Calculated properties

With PET-OMat-S (machine-learned potential), we obtain for Co3Ni2Si10 [C2/m] a polycrystalline shear modulus in the Voigt-Reuss-Hill approximation of 53.84 GPa, a Hill-averaged Young's modulus of 144.7 GPa, an isotropic Poisson ratio (VRH) of 0.344, an isotropic aggregate VP of 6.777 km s⁻¹, a S-wave velocity of the polycrystalline material of 3.304 km s⁻¹ and a Debye characteristic temperature from elastic data of 471.1 K.
Calculations on C1b AuMnSb with PBEsol (remark: not the ground state) yield a magnetic moment of 1.5 μ_B/atom.
Measurements on unstrained AlPO4 (P3221) find a volume of 12.88 Å³/atom (298 K, diffraction). Calculations on AlPO4 [P21] (-1.5% biaxial strain in the (010) plane) with PBE yield a volume of 16 Å^3/atom.
With PBE, we obtain for Pb2Pt3STe [R3m] (-1.5% [0001] uniaxial strain) a volume of 24 Å^3/atom.
With PBEsol, we obtain for CoFe2Ni [P4mm] a DOS near EF (about ±0.4 eV) of 1.076 states/eV per atom, a near-EF spin polarization of -66.63 % and a max. atomic spin moment ms of 2.695 μB.
Calculations on Ti3MoSi8 [C222] (+1% biaxial strain in the (001) plane) with PBE yield a DOS near EF (about ±0.4 eV) of 0.318 states/eV per atom.
Calculations on GdFeO3-type BiNiO3 (+2% isotropic strain within the (001) plane) with LDA yield a lattice parameter along the a axis of 5.537 angstrom, a b of 7.599 angstrom, a length of lattice vector c of 5.158 angstrom, a mass density of 9.661 g/cm^3, a mean nearest-neighbour distance of 2.012 angstrom and a smallest first-neighbour distance of bismuth of 2.294 angstrom.
Calculations on Sr2InVO5 [Ima2] with PBE+U yield a lattice parameter along the a axis of 15.54 angstrom, a b of 6.118 angstrom and a length of lattice vector c of 5.854 angstrom.
With r2SCAN+D3(BJ), we obtain for Al4B4N7P [Pmm2] an effective mass of electrons of 0.59 m_e.
Experiment gives InP (F-43m) a formation enthalpy of -88.7 kJ/mol (298 K). With PBE, we obtain for InP [P63/mmc] a heat of formation of 0.1 eV/atom.
Calculations on Sb [P4/mmm] with PBEsol yield a DOS near EF (about ±0.4 eV) of 0.513 states/eV per atom.
With LDA, we obtain for Heusler GeLiPd2 [Fm-3m] a DOS near EF (about ±0.2 eV) of 0.432 states/eV per atom and a mean magnitude of the group velocity on the Fermi surface of 7.298 10⁵ m/s.